First-principles data

## tetragonal YRh<sub>2</sub>PtB in P4/mmm, same cell size and shape as LaRh<sub>2</sub>PtB
r2SCAN meta-GGA results
mean nearest-neighbour distance: 2.321 angstrom
⟨d<sub>NN</sub>⟩ (Y site, 12-fold coordination): 3.039 angstrom

## orthorhombic Cd<sub>3</sub>HgSSe<sub>3</sub> in Amm2
LAK results
CBM effective mass: 0.08 m₀

## Cs₂ZnTiTe₄ (cesium zinc titanium telluride) in I4̄2m
r2SCAN meta-GGA results
lowest ω<sub>opt</sub>(Γ) (< 0 if imaginary): 35.06 1/cm

## trigonal ZrSnSeTe<sub>3</sub> in P3m1
HSE06 hybrid DFT results
average DOS within approximately ±0.2 eV of the Fermi level: 0.363 states/eV per atom

## tetragonal Na<sub>2</sub>RbPS<sub>4</sub> in I-42m
DFT-LDA results
remark: doubtful: it includes the strain energy of another functional's geometry
enthalpy of formation: -1.01 eV/atom

## orthorhombic TaVPt<sub>6</sub> in Cmmm
AM05 results
average DOS within approximately ±0.4 eV of the Fermi level: 0.716 states/eV per atom
near-E<sub>F</sub> spin polarization: 15.65 %
largest local spin magnetic moment μ<sub>spin</sub>: 0.687 μB

## trigonal ReSSe in P3m1
r²SCAN+D3(BJ) results
lowest ω<sub>opt</sub>(Γ) (< 0 if imaginary): 17.33 1/cm

## rhombohedral CdZn<sub>4</sub>S<sub>5</sub> in R3m
DFT (PBEsol) results
Debye temperature from elastic constants: 317.9 K

## rhombohedral SrIrZn<sub>2</sub> in R3m
r2SCAN meta-GGA results
average DOS within approximately ±0.2 eV of the Fermi level: 0.465 states/eV per atom
mean Fermi speed: 4.414 10⁵ m/s

## rhombohedral CdSnCl<sub>6</sub> in R-3
r2SCAN meta-GGA results
remark: without LO-TO splitting
highest-frequency Γ mode without LO–TO splitting: 313 1/cm

## LaPdAu2 in R3m
HSE06 hybrid DFT results
mean atomic volume: 22.3 A^3/atom

## YCoIn2 in Cmcm
MACE-MPA-0 (machine-learned potential) results
enthalpy of formation: -0.31 eV/atom

## triclinic SrCaSb<sub>4</sub> in P-1
r²SCAN-L results
enthalpy of formation: -0.71 eV/atom

## Sc4Sb3Se in Pm-3m
optB88-vdW results
average DOS within approximately ±0.2 eV of the Fermi level: 0.330 states/eV per atom

## hexagonal MoPd<sub>5</sub> in P-62m
r2SCAN meta-GGA results
mean atomic volume: 14.8 A^3/atom

## ZnHfN2 in I-42d
DFT (PBEsol) results
calculated E<sub>g</sub>: 2.08 eV

## cubic HfTaNbIr in F-43m
HSE06 hybrid DFT results
lowest ω<sub>opt</sub>(Γ) (< 0 if imaginary): 140.8 1/cm

## rhombohedral ZrNiSi<sub>4</sub> in R-3m
MS0 results
enthalpy of formation: -0.25 eV/atom

## TaNi3 in Fmmm
PET-OMat-S (machine-learned potential) results
mean atomic volume: 12.3 A^3/atom
experimental value: TaNi3 (Pmmn): volume 12.22 Å³/atom (diffraction)

## monoclinic Ga<sub>4</sub>AlAs<sub>2</sub>Sb<sub>3</sub> in Cm
HSE06 hybrid DFT results
mean atomic volume: 26.5 A^3/atom

## Sc3InO6 in P-3m1
revM11 results
calculated E<sub>g</sub>: 9.91 eV

## tetragonal Ga<sub>2</sub>AlP<sub>3</sub> in I-4m2, +2% biaxial strain parallel to (001)
DFT (PBEsol) results
E(ε) − E(0): 6.512 meV/atom
average in-plane normal stress (+ tensile, − compressive): 2.542 GPa

## CaV2O6 in C2/m
r2SCAN meta-GGA results
lowest ω<sub>opt</sub>(Γ) (< 0 if imaginary): 113.1 1/cm
⟨ε<sub>∞</sub>⟩: 3.743
n<sub>∞</sub> (orientational average): 1.935

## rhombohedral MgRh<sub>5</sub> in R32, -2.4% biaxial strain parallel to (0001)
r2SCAN meta-GGA results
lowest ω<sub>opt</sub>(Γ) (< 0 if imaginary): 114.3 1/cm

## monoclinic ZnAsS<sub>3</sub> in C2/m, +0.5% biaxial strain parallel to (001)
HSE06+D3 results
maximum distance from Zn to its first-shell neighbors: 2.589 angstrom
ε<sub>⊥</sub> (normal to the (001) plane): -0.205 %

## tetragonal Zn<sub>4</sub>Se<sub>3</sub>Te in I-42m
r2SCAN meta-GGA results
CBM effective mass: 0.12 m₀

## tetragonal Rb<sub>3</sub>AuBr<sub>2</sub> in I4/mmm, same cell size and shape as Rb<sub>3</sub>AuI<sub>2</sub>
HSE06 hybrid DFT results
mean nearest-neighbour distance: 3.619 angstrom
⟨d<sub>NN</sub>⟩ (Br site, 6-fold coordination): 3.673 angstrom

## cubic IrPtSi in F-43m
vdW-DF3-opt2 results
average DOS within approximately ±0.2 eV of the Fermi level: 0.297 states/eV per atom
mean Fermi speed: 10.48 10⁵ m/s
modulus of rigidity (Hill average): 89.74 GPa
Hill Young's modulus E<sub>H</sub>: 239.9 GPa
C11: 457.0 GPa
C12: 139.2 GPa

## alpha-AgAlO<sub>2</sub>, at p = 3 GPa
LC-ωPBE results
calculated E<sub>g</sub>: 8.40 eV
experimental value: AgAlO2 (3-layer polytype, R-3m) at ambient pressure: band gap 3.2 eV (powder, diffuse reflectance)

## tetragonal BaLaIr<sub>2</sub>Ge<sub>2</sub> in P4mm
HSE06 hybrid DFT results
remark: doubtful: it relaxed to a cell whose proportions differ from the given one's by over 8%
bulk elastic modulus: 32 GPa

## CdSb2 in I4122, -1.5% biaxial strain in the (110) plane
SG4 results
mean atomic volume: 29.7 A^3/atom

## ZrPtSSe3 in P3m1, +2.25% biaxial strain in the (0001) plane
rVV10 results
lowest ω<sub>opt</sub>(Γ) (< 0 if imaginary): 28.15 1/cm